First-principles data

Formula & Space group & System & experiment & Functional & Remark & Result \\
\hline
Ca3N2 (calcium nitride) & P-3m1, No. 164 & - & Ca3N2 (α, anti-bixbyite, Ia-3): band gap = 1.55 eV & TPSSh & - & calculated minimum direct band gap 2.535 eV \\
NaGaO2 (sodium gallate) & R-3m, No. 166 & - & - & DFT (LDA) & - & minimum optical phonon frequency ω_min at the Γ point (imaginary modes negative) 179.8 1/cm; mean high-frequency relative permittivity 3.539; static refractive index n(0) averaged over directions 1.881; optical birefringence (extraordinary minus ordinary) -0.183 \\
Al4NAs3 & Amm2, No. 38 & (001) in-plane biaxial strain of +1% & - & DFT (r2SCAN) & - & volume 19.3 A^3/atom \\
wurtzite-stannite Cu2CdSiSe4 & - & under uniaxial strain of +1% in the [100] direction & - & PET-OMat-S (machine-learned potential) & - & E_strain 0.443 meV per atom; uniaxial stress (tension positive) 0.632 GPa \\
K4SiGeP4 & I222 & - & - & DFT (LDA) & - & volume 26.0 A^3/atom \\
Sc2TeSe & P-6m2, No. 187 & - & - & PET-OMAD-S (machine-learned potential) & - & K_0 76 GPa \\
Zn6SnO8 & Fm-3m & - & - & B1WC & - & calculated electronic band gap 2.56 eV \\
Ag3BiTe4 & I-42m & - & - & PET-OMAD-S (machine-learned potential) & - & E_f 0.05 eV/atom \\
Pr2Fe3CuB4 & C222, No. 21 & - & - & DFT (PBEsol) & - & density 7.558 g/cm3; average nearest-neighbor distance ⟨d_NN⟩ 2.155 Å; unit-cell parameter a 5.069 Å; cell parameter along the b axis 9.510 Å; length of lattice vector c 5.069 Å; ⟨d⟩ from the Fe site to its 4 NNs 1.990 Å \\
Cu2ZrS3 & C2/m, No. 12 & - & - & HISS & - & volume 19.3 A^3/atom \\
KHCl2 & I4/mcm, No. 140 & - & - & hybrid DFT (HSE06) & - & calculated electronic band gap 6.94 eV \\
CoAl (cobalt aluminide) & Pmmn, No. 59 & - & - & DFT (PBEsol) & - & volume 11.8 A^3/atom \\
Hf3ZrPd8 & Immm, No. 71 & - & - & DFT (r2SCAN) & - & average distance from Zr to its 10 nearest neighbors 2.831 Å \\
marcasite-type ruthenium dinitride & - & uniaxially strained by +4.5% along [001], zero transverse strain & - & r2SCAN-L & - & E_strain 21.97 meV per atom; uniaxial stress (tension positive) 16.68 GPa \\
ZrNiGeSi & Pmn21, No. 31 & - & - & hybrid DFT (HSE06) & - & E_f -0.58 eV/atom \\
ScNi4Ag & F-43m, No. 216 & - & - & OFR2 & - & volume 12.7 A^3/atom \\
MgTa2O6 (magnesium tantalate) & C2/m, No. 12 & - & - & DFT (r2SCAN) & doubtful: the cells may differ in a second way, such as a distortion that only some of them made, so their differences needn't come from the stated change & mean high-frequency relative permittivity 3.855 \\
AuCuZnAl & P4mm, No. 99 & - & - & DFT (LDA) & doubtful: it includes the strain energy of another functional's geometry & E_f -0.22 eV/atom \\
SiO2 (silicon dioxide) & C2221, No. 20 & under uniaxial strain of +3% in the [001] direction & unstrained SiO2 (quartz, P3121): band gap = 9.0 eV (approximate) & optB88-vdW & - & calculated electronic band gap 5.44 eV \\
lithium niobite (LiNbO2) & - & uniaxially strained by +3% along [11-20], zero transverse strain & - & MN12-SX & - & calculated minimum direct band gap 2.237 eV \\
Al2BAs3 & I-4m2, No. 119 & at 4 GPa & - & r2SCANh & - & calculated electronic band gap 1.57 eV \\
Y2Se2Te & Immm & - & - & DFT (r2SCAN) & - & electron effective mass m* 0.41 m_0 \\
SrLaAg2Ga2 & P-3m1, No. 164 & - & - & HSE12 & doubtful: it relaxed to a cell whose proportions differ from the given one's by over 8% & minimum optical phonon frequency ω_min at the Γ point (imaginary modes negative) 74.37 1/cm \\
NiAs-type scandium monotelluride & - & under uniaxial strain of +1.5% in the [11-20] direction & - & DFT (LDA) & doubtful & mean Fermi speed 3.103 10⁵ m/s \\
cubic ZrPt3 & - & (001) in-plane biaxial strain of -0.75% & - & DFT (LDA) & without LO-TO splitting & highest Γ-point phonon frequency 195 1/cm \\
Hf2SnSiO8 & I-4m2 & - & - & DFT (r2SCAN) & doubtful & reciprocal of the direction-averaged inverse hole effective mass 3.716 m_0 \\
K2PtS2 & Cmc21 & at 3 GPa & K2PtS2 (Immm) at ambient pressure: volume = 23.82 Å³/atom (diffraction) & MACE-MPA-0 (machine-learned potential) & - & volume 23.7 A^3/atom \\
HfSn3SSe7 & P3m1, No. 156 & (0001) in-plane biaxial strain of -1.2% & - & HSE06+D3(BJ) & - & volume 23.7 A^3/atom \\
BeScAlSe4 & I-4, No. 82 & - & - & DFT (PBEsol) & - & electron effective mass m* 0.88 m_0 \\
ScAuAg & I4mm, No. 107 & under uniaxial strain of -1% in the [110] direction & - & DFT (PBEsol) & without LO-TO splitting & highest Γ-point phonon frequency 224 1/cm \\
Na4CuI5 & Immm & - & - & DFT (PBEsol) & - & minimum optical phonon frequency ω_min at the Γ point (imaginary modes negative) -84.75 1/cm; mean high-frequency relative permittivity 4.331; static refractive index n(0) averaged over directions 2.081 \\
Rb4SeTe & R-3m, No. 166 & - & - & DFT (r2SCAN) & - & mean high-frequency relative permittivity 3.162; static refractive index n(0) averaged over directions 1.778; optical birefringence (extraordinary minus ordinary) 0.001 \\